First-principles data

BLYP run on wulfenite (PbMoO4) (I41/a) finished: total (electronic + ionic) dielectric constant = 51.0; vs experimental value: static permittivity 34 (in the basal plane, 297.5 K)
r²SCAN+rVV10 run on CsCl-type TlBr (Pm-3m) finished: total (electronic + ionic) dielectric constant = 37.0; vs experimental value: static permittivity 30.3 (298 K, 1 kHz to 10 MHz)
r²SCAN+D3, with HSE06's ε∞ run on α-lithium iron(II) phosphate (remark: D3 may have made this false) finished: total (electronic + ionic) dielectric constant = 8.4
r²SCAN+D3, with HSE06's ε∞ run on tetragonal Sr2CuO2Cl2 (SCOC) (I4/mmm) finished: total (electronic + ionic) dielectric constant = 9.3; vs experimental value: static permittivity 8.3 (quoted experimental value)
PBE+D3 run on trigonal BiTeI (bismuth tellurium iodide) (P3m1) finished: total (electronic + ionic) dielectric constant = 27.3
r2SCAN run on cubic CdIn2S4 (cadmium thioindate) (Fd-3m) finished: total (electronic + ionic) dielectric constant = 12.6; vs experimental value: static permittivity 17
HSE06 run on orthorhombic perovskite lanthanum gallium oxide finished: total (electronic + ionic) dielectric constant = 26.0; vs experimental value: static permittivity 25 (single crystal)
r²SCAN+rVV10 run on BaZnP2O7 (P-1) finished: total (electronic + ionic) dielectric constant = 8.6
r²SCANh run on double perovskite Ca2AlTaO6 finished: total (electronic + ionic) dielectric constant = 20.8; vs experimental value: Ca(Al0.5Ta0.5)O3 (alloy, perovskite, P21/c): static permittivity 20 (ceramic, microwave frequency)
PBE run on NaCl-type strontium monoxide finished: total (electronic + ionic) dielectric constant = 20.9; vs experimental value: static permittivity 13.3 (273 K, dielectric measurement at 2 MHz)
LDA run on orthorhombic LiGaO2 (lithium metagallate) (Pna2_1) finished: total (electronic + ionic) dielectric constant = 6.8; vs experimental value: static permittivity 8.5 (for longitudinal-wave transducer element)
PBE+U run on Ag6Mo10O33 (P-1) (remark: it relaxed far from the starting structure) finished: total (electronic + ionic) dielectric constant = 17.1; vs experimental value: static permittivity 14 (ceramic, microwave frequency, sintered at 500 °C)